Computed values

La2NiO4 in Fmmm | DFT-r2SCAN | largest single-site spin moment (m_max): 1.498 μB; vs experimental value: La2NiO4 (P42/ncm): ordered moment 1.7 μB (for Ni, roughly)
magnesium cobalt oxide MgCoO2 in Pmmm, No. 47 | AM05 | largest single-site spin moment (m_max): 2.271 μB
defect chalcopyrite manganese thiogallate, spins alternating (110) planes | DFT-PBE | largest single-site spin moment (m_max): 4.250 μB
LuV4Sn2 in Pnnm | DFT-PBE | largest single-site spin moment (m_max): 0.540 μB
potassium magnesium chromium fluoride K2MgCrF6 in I4/mmm, No. 139, at 5 GPa | PBE0 | largest single-site spin moment (m_max): 3.754 μB
rhombohedral chromium trichloride, -1.5% uniaxial strain along [11-20] | rVV10 | largest single-site spin moment (m_max): 2.630 μB | E_strained − E_unstrained: 0.999 meV per atom | uniaxial stress (tension positive): -0.961 GPa; vs experimental value: CrCl3 (R-3): ordered moment 2.86 μB (for Cr, at 5.5 K, by neutron diffraction, on a single crystal)
cadmium manganese oxide Cd2Mn3O8 in C2/m, No. 12 | PBE+U | largest single-site spin moment (m_max): 3.200 μB
CeCrAsS in P4/nmm | DFT-PBE | largest single-site spin moment (m_max): 2.931 μB